DFT results

According to SCAN, Ca₂Sb₂O₂Se₃ [C2/m, #12] has a hole effective mass m_h* harmonically averaged over directions of 0.224 m0. According to GGA-PBEsol, a Sb dopant on a Zn site in Zn₂Hg₂SeTe₃ [P4̄m2, #115] (1/8 substitution) has a theoretical energy gap between occupied and unoccupied states of 0.000 eV. According to HSE, PtZnLa₂O₆(010) surface [P2₁/c, #14] (11.4 Å slab) has an ionization potential of 6.22 eV. At the DFT-LDA level, ε-Ag3Sn [Pmmn] shows a theoretical E_gap of 0.00 eV. Experimentally, Ag3Sn (Pmmn) has a band gap of 0 eV (a metal, no gap). At the r²SCAN level, neutral Fe on the Si site in Fe₂ZrSi [Fm3̄m, #225] (calculated in a cell of 32 atoms) shows an avg. 1NN radial relaxation around the defect (+ outward, − inward) of 0.019 Å and a maximum change in position of a host atom of 0.019 Å. At the HSE level, a Pt dopant on a Pd site (10-fold site) in Pd₇ScP₂ [I4/mmm, #139] (1/35 substitution) shows an electronic DOS in a window of about ±0.4 eV centered on the Fermi energy of 0.288 states/eV per atom. At the HSE level, Ga₂Ti₂Hf [P4/mbm, #127] shows an electronic DOS in a window of about ±0.2 eV centered on the Fermi energy of 0.734 states/eV per atom. According to r²SCAN+SOC, GaRu₂V₂(010) surface [Cmcm, #63] (10.6 Å slab) has an electronic DOS in a window of about ±0.2 eV centered on the Fermi energy of 0.950 states/eV per atom. At the r²SCAN level, Cu3Au-type Pt₃Zr shows an atomic volume of 16.3 A^3/atom. Measurements on it find a volume of 15.88 Å³/atom (diffraction). At the vdW-DF3-opt1 level, MgCa₂Se₃(100) surface [Immm, #71] (6.1 Å slab) (remark: doubtful: it includes the strain energy of another functional's geometry) shows a surface energy σ of 1.04 J/m². According to HSE, a neutral H interstitial in Pd6CuZn2 [Fmmm] (27-atom cell, from the pure elements) (remark: doubtful: it includes the strain energy of another functional's geometry) has an energy of formation of -0.28 eV. At the GGA-PBEsol level, AgCo₄Se₈ [F4̄3m, #216] shows an electronic DOS in a window of about ±0.4 eV centered on the Fermi energy of 0.572 states/eV per atom, a Hill-averaged shear modulus G_H of 14.90 GPa, an E_Hill of 41.62 GPa, an elastic stiffness coefficient c11 of 83.19 GPa, an elastic stiffness coefficient c12 of 59.21 GPa and an elastic stiffness coefficient c44 of 17.23 GPa. According to r²SCAN, Pt substituting for Ru in YRuIn3 [Pm-3m] (1 in 6) has an electronic DOS in a window of about ±0.4 eV centered on the Fermi energy of 0.410 states/eV per atom. According to GGA-PBEsol, a Ga dopant on a W site in WHfSi [Pnma, #62] (1/8 substitution) has an energy of substitution of 1.02 eV. According to PBEsol+D3(BJ), BeMg₃C₂ [Pn3̄m, #224] (remark: doubtful: it includes the strain energy of another functional's geometry) has a ΔH_mix relative to Mg₂C (Fm3̄m) and Be₂C (Fm3̄m) of 212.0 meV per atom. According to r²SCAN, CrAgSrTe₃(010) surface [P2₁/m, #11] (8.4 Å slab) has a magnetization M of 0.50 μB/atom.